First-principles data

Task: estimate the r2SCAN result for a (0001) film of Co3 Ge2 Zn2 (around 13 Å in thickness, indices relative to the ordered structure's axes, outermost Zn exchanged for Ag).
Answer: calculated VBM–CBM gap 0.0 eV

Q: What does HSE06 give for the Ge1 Hf3 Si2 Ti3(10-10) surface (space group P-62m) (12.1-Å-thick slab)?
A: The calculated VBM–CBM gap is 0.0 eV.

Q: What does LDA give for the Ga1 N2 Sc1(010) surface (space group C2/m) (7.7-Å-thick slab) (remark: doubtful: the cell's symmetry or starting geometry may have kept it from a lower structure)?
A: The calculated VBM–CBM gap is 0.3 eV.

Q: What does MS1 give for Mg1 Sc4 Y1 (space group P4/mmm)?
A: The calculated VBM–CBM gap is 0.0 eV.

Task: estimate the HSE06 result for BaBiO3 (barium bismuth oxide) (space group P-1).
Answer: calculated VBM–CBM gap 0.6 eV

Q: What does HISS+SOC give for NaTaBr6 (space group C2/m)?
A: The calculated VBM–CBM gap is 3.3 eV.

Q: What does HSE12s give for the Be1 Cd1 Se2(010) surface (space group Pmc21) (7.0-Å-thick slab)?
A: The calculated VBM–CBM gap is 2.9 eV.

Task: estimate the HSE12 result for a (101) film of Au2 In1 (ca. 9 Å thick, outermost indium exchanged for copper).
Answer: calculated VBM–CBM gap 0.0 eV

Q: What does HSE06 give for the Ni4 Ti1(110) surface (space group I4/m) (11.9-Å-thick slab)?
A: The calculated VBM–CBM gap is 0.0 eV.

Task: estimate the LDA result for P1 S3 Zn1 (space group P-1) (remark: doubtful: the k-points may have missed a band edge, or a crossing of bands).
Answer: calculated VBM–CBM gap 2.7 eV
In the lab, P1 S3 Zn1 (C2/m) shows a band gap of 3.5 eV.

Task: estimate the HSE06 result for the (010) surface of Sr3Cd2P4 (space group C2/m) (4.3 Å film).
Answer: calculated VBM–CBM gap 0.9 eV

Q: What does HSE06 give for the Ag1 Al2 Mn1(110) surface (space group P4/mmm) (9.8-Å-thick slab)?
A: The calculated VBM–CBM gap is 0.0 eV.

Q: What does HSE06 give for a (110) film of Pd2 Ta1 Zn1 (ca. 8 Å thick, outermost palladium exchanged for platinum)?
A: The calculated VBM–CBM gap is 0.0 eV.

Q: What does r²SCAN+rVV10 give for the O8 Pb2 Te1 U1(001) surface (space group P21/c) (4.0-Å-thick slab)?
A: The calculated VBM–CBM gap is 2.1 eV.

Q: What does r2SCAN give for the Al1 In1 Se2(100) surface (space group P-1) (4.9-Å-thick slab)?
A: The calculated VBM–CBM gap is 1.8 eV.

Q: What does HSE06 give for the Ag1 Hf1 Pd2(110) surface (space group P4/mmm) (9.6-Å-thick slab)?
A: The calculated VBM–CBM gap is 0.0 eV.